CdCl2-type CdBr2: theory against experiment

### Static dielectric constant
| source | value | notes |
|---|---|---|
| r2SCAN+D4 | 7.4 | calculated |
| r2SCAN and r2SCAN+rVV10 | 7.4 | calculated |
| PBE+D3(BJ) | 8.111 | calculated |
| r2SCAN+rVV10 | 7.4 | calculated |
| lab | 8.6 | C19, low frequency |

### Lattice constant a
| source | value | notes |
|---|---|---|
| rev-vdW-DF2 | 4.008 Å | calculated |
| PBE+D3(BJ) | 3.998 Å | calculated |
| r2SCAN+D3(BJ) | 3.992 Å | calculated |
| lab | 3.95 Å | - |
| lab | 3.96 Å | C19 |
| lab | 3.985 Å | CdCl2 type |

### Formation energy
| source | value | notes |
|---|---|---|
| PBE+D3 | -1.058 eV/atom | calculated |
| r2SCAN+rVV10 | -1.048 eV/atom | calculated |
| PET-MAD-S 1.6+D3(BJ) (machine-learned potential) | -1.241 eV/atom | calculated |
| HSE06+D3 | -0.986 eV/atom | calculated |
| vdW-DF3-opt2 | -0.865 eV/atom | calculated |
| r2SCAN+D3(BJ) | -1.238 eV/atom | calculated |
| PBE+D3(BJ) | -1.083 eV/atom | calculated |
| PET-OMat-S+D3(BJ) (machine-learned potential) | -1.12 eV/atom | calculated |
| r2SCAN+D4 | -1.058 eV/atom | calculated |
| lab | -316.2 kJ/mol, or -1.092 eV/atom | formation enthalpy, 298 K |
| lab | -75.8 kcal/mol, or -1.1 eV/atom | formation enthalpy, 298 K |

### Band gap
| source | value | notes |
|---|---|---|
| PBEsol+D3(BJ) | 2.58 eV | calculated |
| HSE03 | 3.73 eV | calculated |
| PBE+D3(BJ) | 2.72 eV | calculated |
| GGA-PBEsol | 2.60 eV | calculated |
| GW (G₀W₀@r2SCAN) | 4.85 eV | calculated |
| HSE06 | 4.02 eV | calculated |
| GGA-PBE | 2.76 eV | calculated |
| MS2 | 3.38 eV | calculated |
| LDA | 2.50 eV | calculated |
| PBE0@PBE | 4.58 eV | calculated |
| GLLB-SC | 4.75 eV | calculated |
| TASK | 4.77 eV | calculated |
| vdW-DF | 2.78 eV | calculated |
| PBEsol+D3 | 2.63 eV | calculated |
| lab | 4.47 eV | - |
| lab | 4.5 eV | - |
| lab | 4.96 eV | optical gap, lowest exciton absorption band |